DFT results

formula, space group, system, measured, functional, result
InNbO₄ (indium niobate), "P2/c, monoclinic", -, "a = 4.836, b = 5.771, c = 5.144 Å (powder X-ray diffraction, on the paper's own axes)", GGA-PBEsol, lattice parameter a 4.850 angstrom; cell length b 5.796 angstrom; lattice parameter c 5.143 angstrom
BaSrMnO₄, "I4mm, tetragonal", "Pb_Sr defect, 1 in 4", -, r²SCAN, lattice parameter a 3.857 angstrom; lattice parameter c 13.03 angstrom; avg. dopant–NN distance (9 neighbors) 2.696 angstrom; change in average atomic volume 0.924 %
Zr₈CN₇, "P4/mmm, tetragonal", -, -, r²SCAN, lattice parameter a 4.601 angstrom; lattice parameter c 9.211 angstrom
Co₃Ge₂, "R3̄m, rhombohedral", -, -, GGA-PBEsol, lattice parameter a 4.938 angstrom; lattice parameter c 17.62 angstrom; density ρ 8.624 g/cc; average nearest-neighbour interatomic distance 2.381 angstrom; shortest interatomic contact 2.363 angstrom